Computed values

hybrid DFT (HSE06) run on FeGeSc (1 0 0) surface [I4/mmm], t_film = 7.8 Å (remark: doubtful: it includes the strain energy of another functional's geometry) finished: surface formation energy = 1.64 J m⁻²
DFT (PBEsol) run on copper(II) hexafluorozirconate (CuZrF6) [C2/m], (0 0 1) facet, t_film = 4.1 Å finished: surface formation energy = 0.19 J m⁻²
r2SCAN+D3(BJ) run on RbZnP [P-6m2], (11-20) surface, 6.1 Å film finished: EA = 2.29 eV
DFT (r2SCAN) run on ordered MgS0.2Te0.4Se0.4 [Cm] finished: electron band mass = 0.23 m_0
TASK run on Ca2Ga3Ir4Sn [P-4m2], neutral calcium-on-gallium antisite defect (4-fold site), supercell of 30 atoms finished: electronic density of states near the Fermi level (within about 0.4 eV) = 0.340 states/eV per atom
hybrid DFT (HSE06) run on barium cyanamide (BaCN2) [R-3c], barium-site lead, 1 in every 12 substituted finished: substitution energy E_sub = 4.07 eV
TM run on HgZnS2 [Pna21] (remark: doubtful: it includes the strain energy of another functional's geometry) finished: E_form = -0.44 eV per atom
PET-OMat-S (machine-learned potential) run on ordered CsMg0.5Cd0.5Sb0.5As0.5 [I2_12_12_1] finished: mean atomic volume = 35.5 Å³ per atom
BEEF-vdW run on As3CV5 [P6_3/mcm], vanadium-site molybdenum (8-fold site), 1 in every 20 substituted finished: substitution energy E_sub = 0.94 eV
evGW0@r2SCAN run on CaMgO8Sc4 [R3m] finished: computed max. energy gap near EF = 6.681 eV, computed occupied-unoccupied gap = 6.681 eV
MS1 run on AgBSe2 [I-42d] finished: E_form = -0.06 eV per atom
DFT (PBEsol) run on rhombohedral nickel monosulfide finished: computed band gap = 0.00 eV; vs experiment: NiS (hexagonal NiAs-type, low-temperature phase, P63/mmc): band gap 0.15 eV (single crystal, optical reflectivity)
DFT (PBEsol) run on W3Ga [Pm-3n], Al substituting for Ga, 1 in 8 finished: substitution energy E_sub = -0.43 eV
DFT (r2SCAN) run on La2RhSe [R-3m], selenium-site sulfur, 1 in every 7 substituted finished: lattice constant a = 4.176 Å, cell length c = 21.92 Å, average nearest-neighbor distance at the 6-coordinate dopant site = 3.080 Å, volumetric strain based on volume per atom = -0.687 %
PBEsol+D3 run on CsPo [P63/mmc] (remark: without LO-TO splitting) finished: ω_max(Γ) = 68 cm-1
DFT (PBEsol) run on cesium copper tribromide (CsCuBr3) [I4/mmm] finished: mean atomic volume = 29.2 Å³ per atom; vs experiment: CsCuBr3 (C2221): volume 30.98 Å³/atom (diffraction)
hybrid DFT (HSE06) run on Rb2KNaCu2As2 [Pm] (remark: doubtful: it includes the strain energy of another functional's geometry) finished: enthalpy of mixing ΔH_mix from the Ama2 end members RbKCuAs and RbNaCuAs = -3.819 meV/atom
DFT (PBEsol) run on Cu3In [I4/mmm] finished: electronic density of states near the Fermi level (within about 0.2 eV) = 0.285 states/eV per atom, mean carrier speed at the Fermi energy = 12.10 10⁵ m/s
DFT (PBEsol) run on In6PSb5 [Cm], neutral phosphorus-on-antimony antisite defect (site 2 of 5), 36-atom simulation cell, with respect to the elemental phases finished: formation energy = 0.01 eV
hybrid DFT (HSE06) run on Cr6W7 [R-3m] finished: computed band gap = 0.00 eV
PBEsol+D3(BJ) run on AsAuBi (0 0 1) surface [P2_13], t_film = 13.1 Å finished: electronic density of states near the Fermi level (within about 0.2 eV) = 0.393 states/eV per atom
DFT (PBEsol) run on Ca2O4Zr (1 0 0) surface [Pbam], t_film = 5.7 Å finished: EA = 3.01 eV
DFT (PBEsol) run on Mg2Hf2Pt3 [R-3m], (10-11) surface, 11.7 Å film finished: work function Φ = 3.36 eV
DFT (r2SCAN) run on AsLa2O2PPd2 [P4mm] finished: lattice constant a = 4.193 Å, cell length c = 8.329 Å, crystal density = 7.127 g/cc, average nearest-neighbor distance ⟨dNN⟩ = 2.407 Å, average distance from Pd to its 4 nearest neighbors = 2.445 Å